WSSe (space group R3m) | PBE+D3(BJ) | conduction-band effective mass 0.52 m0
α-GeTe | DFT (PBEsol) | calculated band-gap energy 0.37 eV [experiment: band gap 0.6 eV (distorted rock salt)]
(10-10) CSi2 surface (space group P-3m1), 11.1-Å-thick slab | Tersoff (force field) | γ_surf 1.53 J m⁻²
WMoC (space group I-4m2) | DFT (PBE) | N(E) within ~0.4 eV of EF 0.432 states/eV per atom
LiZnPTeSe3 (space group P1) | PET-OMAD-S (machine-learned potential) | ΔEf -0.41 eV per atom
Sb4SeTe5 (space group P2/m), freestanding sheet, thickness 1 layer | PBE+D3(BJ) (remark: doubtful) | cleaving energy 0.44 J m⁻²
PbMg5TeSSe4 (space group Cm) | B3LYP | calculated band-gap energy 2.65 eV
(110) chalcopyrite ZnGeAs2 surface, 4.1-Å-thick slab | DFT (PBE) | calculated minimum direct band gap 1.078 eV [experiment: bulk ZnGeAs2 (I-42d): band gap 1.15 eV]
ScInN2 (space group P4/mmm), (110) surface, 4.6 Å film | PET-MAD-S 1.6 (machine-learned potential) | γ_surf 1.08 J m⁻²
Mg2HgZnO4 (space group Amm2), neutral Zn vacancy defect (v_Zn), 32-atom simulation cell | DFT (r2SCAN) | net μ_spin per cell 2 μ_B | largest single-site spin moment (m_max) 0.336 μ_B
Ga3Al2As4Sb (space group Imm2), (010) surface, 8.3 Å film | DFT (PBE) | calculated minimum direct band gap 0.930 eV
Cd6Se5Te (space group R3) | DFT (PBEsol) | calculated width of the largest electronic gap close to EF 0.483 eV | calculated E_LUMO − E_HOMO 0.483 eV
YSc2InN4 (space group Pmm2), C substituting for N (C_N) (site 1 of 4), 6.25% C-doped, at a (001) biaxial strain of +2% (ordered structure's axes) | DFT (PBEsol) | a-axis lattice constant 3.331 Å | b lattice parameter 4.715 Å | lattice parameter c 6.477 Å | mean dopant–neighbour distance over the 6 closest atoms 2.348 Å | per-atom volume change ΔV/V0 0.244 %
Ca4Te3Se (space group Pm-3m), Sb substituting for Se (Sb_Se), substitution level 1/4 | MACE-MPA-0 (machine-learned potential) | substitution energy E_sub 2.30 eV
Ga6Se5S, sheet | DFT (PBE) (remark: doubtful) | ionization potential 5.60 eV
LiH (space group Fm-3m) | DFT (r2SCAN) | cell volume per atom 8.2 A^3/atom [experiment: volume 8.45 Å³/atom (diffraction)]
Li2HfWO6 (space group R3), neutral Li self-interstitial (Li_i), 40-atom simulation cell | DFT (PBE) | maximum change in position of a host atom 0.458 Å
antiperovskite Na3OCl, neutral Li interstitial (Li_i), 35-atom cell, chemical potentials of the pure elements | DFT (r2SCAN) (remark: doubtful: it includes the strain energy of another functional's geometry) | E_f 2.16 eV
Hf3P2 (space group Pnma), neutral Hf vacancy defect (v_Hf) (site 1 of 3), 40-atom simulation cell | DFT (r2SCAN) | N(E) within ~0.4 eV of EF 0.423 states/eV per atom
Sc2In3AlN6 (space group Pm), neutral N vacancy defect (v_N) (next to 1 Al, 3 In and 2 Sc), 24-atom simulation cell | mBJ | calculated width of the largest electronic gap close to EF 1.323 eV | calculated E_LUMO − E_HOMO 0.000 eV
Si4CGe3 (space group Amm2), S substituting for C (S_C), substitution level 1/4 | optB88-vdW (remark: doubtful: it includes the strain energy of another functional's geometry) | substitution energy E_sub -2.75 eV
Ge2CO2 (space group I-4m2), freestanding sheet, N = 2 layers | PBE+D3 | conduction-band effective mass 0.30 m0
(11-20) ZnSiSe3 surface (space group R3c), 12.9-Å-thick slab | DFT (PBE) (remark: doubtful: the cells may differ in a second way, such as a distortion that only some of them made, so their differences needn't come from the stated change) | calculated band-gap energy 1.81 eV
Cd3Hg2S3Se2 (space group R3m), (11-20) surface, 8.6 Å film | DFT (PBEsol) | ionization potential 5.68 eV
MgZnGe2O6 (space group Pmc21) | DFT (PBE) | a-axis lattice constant 7.397 Å | b lattice parameter 5.055 Å | lattice parameter c 5.155 Å
Sb2Se3 (space group Pnma), Ti substituting for Sb (Ti_Sb) (5-fold site), substitution level 1/16 | PBE+D3(BJ) | a-axis lattice constant 11.69 Å | b lattice parameter 3.985 Å | lattice parameter c 11.31 Å | mean dopant–neighbour distance over the 5 closest atoms 2.552 Å | per-atom volume change ΔV/V0 -0.035 %
(110) AlSb surface, 15.4-Å-thick slab | PW91 | ionization potential 4.82 eV [experiment: ionisation energy 5.15 eV (single crystal, (110) face, photoelectric threshold)]
(100) PdSeS surface (space group Pca21), 11.5-Å-thick slab | hybrid DFT (HSE06) | conduction band minimum below the vacuum level 4.58 eV
(110) Fe3Si surface (space group Fm-3m), 7.9-Å-thick slab | DFT (PBE) | work function 4.77 eV
Heusler Ni2MnSn (space group Fm-3m) | optB88-vdW | N(E) within ~0.4 eV of EF 0.657 states/eV per atom | spin polarization around the Fermi energy -26.24 % | largest single-site spin moment (m_max) 3.387 μ_B
(110) Li3Cd surface (space group Fm-3m), 11.6-Å-thick slab | DFT (PBEsol) | calculated band-gap energy 0.00 eV
NiGa2S4 (space group C2/m), neutral S vacancy (4-fold site), 28-atom cell | DFT (LDA) (remark: doubtful) | net μ_spin per cell 0.232 μ_B | largest single-site spin moment (m_max) 0.934 μ_B